DFT results

chalcopyrite CuBS2 | DD-r2SCANH | calculated E_g (direct): 2.721 eV [experiment: band gap 3.61 eV (powder, UV-Vis diffuse reflectance)]